compound; symmetry; system; measured; method; remark; maximum zone-center phonon frequency (no LO-TO splitting) [1/cm]
strontium titanium lead oxide Sr2TiPbO6; P4/mmm; -; -; MACE-MPA-0 (machine-learned potential); without LO-TO splitting; 721
NiBr2; R-3m; +2.4% biaxial strain in the (0001) plane; -; CHGNet 0.3.0+D3(BJ) (machine-learned potential); without LO-TO splitting; 150
copper bromide CuBr2; P-3m1; -; -; rev-vdW-DF2; without LO-TO splitting; 159
nickel sodium fluoride NiNaF3; Pm-3m; -; -; PBE+U; "doubtful; without LO-TO splitting"; 485
tungsten molybdenum chromium nitride W2MoCrN4; Cm; -; -; PET-OMat-S (machine-learned potential); without LO-TO splitting; 640
ReO3-type AlF3; -; (111) biaxial strain, ε = +1.5%; -; PBE+D3(BJ); without LO-TO splitting; 624
silver lead arsenide AgPbAs; P4_2/mmc; pressure: 1.5 GPa; -; DFT-PBEsol; without LO-TO splitting; 288
C; Fmmm; -; C (Fmmm): highest zone-centre phonon = 1584 cm⁻¹ (nanostructure, Raman); rev-vdW-DF2; without LO-TO splitting; 1557
Pb3S2Se; I4/mmm; (001) biaxial strain, ε = +0.5%; -; PET-OMat-S (machine-learned potential); without LO-TO splitting; 178
scandium aluminum nitride ScAlN2; P4/mmm; -; -; SevenNet-0 (machine-learned potential); without LO-TO splitting; 647
ReO3-type WO3; -; uniaxial strain ∥ [110]: -2%; -; DFT-r2SCAN; without LO-TO splitting; 624
tantalum tungsten nitride TaW5N6; Pm; -; -; PET-OMat-S (machine-learned potential); without LO-TO splitting; 586
zinc-blende SnGe; -; pressure: 6 GPa; -; DFT-PBE; without LO-TO splitting; 250
ThOs2B2; Fddd; +1.5% biaxial strain in the (010) plane; -; DFT-PBEsol; without LO-TO splitting; 782
copper oxide Cu2O; Pn-3m; -; highest zone-centre phonon = 605 cm⁻¹ (cuprite, single crystal, infrared reflectance with Kramers-Kronig transformation); PBEsol+SOC; without LO-TO splitting; 651
fluorite CaF2; -; shear strain of +2.25% between the [001] and [110] directions; unstrained CaF2 (fluorite, Fm-3m): highest zone-centre phonon = 320 cm⁻¹ (Raman spectroscopy); revPBE; without LO-TO splitting; 294
HfTiO4; I-4m2; +1.2% biaxial strain in the (001) plane; -; DFT-PBEsol; without LO-TO splitting; 655
PbNbAsO6; P312; -; -; MACE-MPA-0 (machine-learned potential); without LO-TO splitting; 690
cobalt nickel silicide CoNiSi4; P4/mmm; +2% (001) biaxial strain, out-of-plane dimension fixed; -; PET-MAD-S 1.6 (machine-learned potential); without LO-TO splitting; 401
cubic Laves phase ScAl2; -; (001) biaxial strain, ε = +1.5%; -; PET-OMat-S (machine-learned potential); without LO-TO splitting; 444
La-Ti-Al compound LaTiAl4; P6/mmm; uniaxial strain ∥ [11-20]: +3%; -; PET-MAD-S 1.6 (machine-learned potential); without LO-TO splitting; 358
sphalerite ZnTe; -; (001) biaxial strain, ε = +2.4%; unstrained ZnTe (F-43m): highest zone-centre phonon = 176.8 cm⁻¹ (inelastic neutron scattering at room temperature); Stillinger-Weber (force field); without LO-TO splitting; 277
GeC; -; 2D sheet, uniaxial strain of +0.8% parallel to the shortest primitive vector; -; PBE+D3; without LO-TO splitting; 817
ZrNCl; -; 2D sheet; -; SevenNet-0 (machine-learned potential); without LO-TO splitting; 529